DFT results

HSE06+D3 run on Cu2CdSiS4 (Pmn21) finished: calculated electronic band gap = 2.49 eV; vs observed: band gap 2.45 eV (orthorhombic)
HSEsol run on orthorhombic Ag8SiS6 (Pna21, orthorhombic) finished: a-axis lattice constant = 14.915 Å, unit cell dimension b = 7.385 Å, c = 10.455 Å; vs observed: a = 15.058, b = 7.436, c = 10.541 Å (298 K, powder XRD, on the paper's own axes)